Simulation summary

According to r2SCAN, PbTiCSn in Pmm2 (at 1 GPa) (remark: doubtful) has a mean Fermi speed of 4.354 10⁵ m/s.
According to SevenNet-l3i5 (machine-learned potential), a sheet of SnPbO2 (isotropic in-plane strain of +1.6%) has a total energy per atom referenced to zero strain of 3.371 meV/atom and a mean normal membrane stress (tension positive) of 0.835 N/m.
At the PBE level, Fe8Ni4As5 in I4/m shows a largest atomic spin magnetic moment of 1.870 μB.
At the PET-OMAD-S+D3(BJ) (machine-learned potential) level, copper magnesium tin selenide in I-42m, #121 shows a formation enthalpy of -0.43 eV per atom.
At the SevenNet-0 (machine-learned potential) level, Pd2NiPtGe4 in Pm (-0.8% biaxial strain in the (001) plane) shows a total energy per atom referenced to zero strain of 0.697 meV/atom and a half-trace of the in-plane stress tensor (compression negative) of -0.884 GPa.
At the PBE level, Ga2InPAs2 in P3m1, #156 (-2.4% strain applied along the [1-100] axis) shows a mean lateral strain ε_lat of 0.594 %.
According to HSE06, Mg2Ge2N3Cl3 in R3, #146 (+3.6% (10-10) biaxial strain) has a theoretical smallest valence-to-conduction band gap at the same k-point of 2.899 eV.
According to PBE+D4, In4Te2SeS in P3m1, #156 (P3m1 configuration, 0% heteroatomic pairs) (remark: doubtful: it includes the strain energy of another functional's geometry) has an energy relative to the P3m1 ordering with 25% unlike pairs of -1.941 meV/atom.
At the PBE level, a sheet of HfSnS2Se2 shows an electron work function of 5.98 eV.
In experiments on MnSeO4 (Pnma), the volume is 13.39 Å³/atom (diffraction). According to RPBE+U, manganese selenate in Cmcm, #63 (ferromagnetic) has an atomic volume of 14.7 Å^3/atom.
Experiment gives unstrained NbLiS2 (P63/mmc) a volume of 15.49 Å³/atom (diffraction). According to PBEsol, NbLiS2 in P-6m2, #187 (-1.5% (0001) biaxial strain) has an atomic volume of 15.3 Å^3/atom.
At the LDA level, Re2SSe3 in P3m1, #156 shows a D(E) averaged from about 0.2 eV below to about 0.2 eV above E_F of 0.716 states/eV per atom.
According to rev-vdW-DF2, Sn3MgO4 in P4mm, #99 has a lattice parameter a of 3.870 Å, a lattice parameter c of 9.575 Å, a crystallographic density D_x of 5.147 g/cc, a mean nearest-neighbour (NN) spacing of 2.147 Å, a min. O–1NN distance of 1.987 Å and a d_max from O to its first coordination shell of 2.273 Å.
According to LDA, AlScIn2N4 in P3m1, #156 (remark: doubtful: it includes the strain energy of another functional's geometry) has a formation enthalpy of -0.96 eV per atom.
According to PBEsol, LuGaO3 in R-3, #148 has a CBM effective mass of 0.32 m₀.
According to PBEsol, SnSi2GeO8 in P-1, #2 has a hole effective mass m_h* harmonically averaged over directions of 1.336 m₀.
At the r2SCAN level, W3NbS7Se in Pm, #6 (+2% strain applied along the [100] axis) shows a D(E) averaged from about 0.4 eV below to about 0.4 eV above E_F of 0.218 states/eV per atom.
According to GW (G₀W₀@PBE), SnSSe in P6_3mc, #186 (+0.8% (0001) biaxial strain) has a theoretical smallest valence-to-conduction band gap at the same k-point of 1.469 eV.
According to MACE-MPA-0 (machine-learned potential), rocksalt zirconium nitride in Fm-3m, #225 (+0.75% strain applied along the [001] axis) (remark: without LO-TO splitting) has a highest phonon wavenumber at q = 0 (without LO–TO splitting) of 414 1/cm.
At the PET-OMAD-S (machine-learned potential) level, NbTiSi4 in Amm2, #38 shows an atomic volume of 14.2 Å^3/atom.
According to PBEsol, AlGaAs2 in Pmn2_1, #31 has a CBM effective mass of 0.07 m₀.
At the PBE level, BaCaMn2O6 in P-6m2 (remark: not the ground state; doubtful: the gap is so narrow that the bands may be inverted) shows a CBM effective mass of 0.82 m₀.
At the GW (G₀W₀@PBEsol) level, H2HfWO6 in R-3, #148 shows a theoretical smallest valence-to-conduction band gap at the same k-point of 3.671 eV.
According to PBE, VFeB in Pmma has an atomic volume of 9.5 Å^3/atom.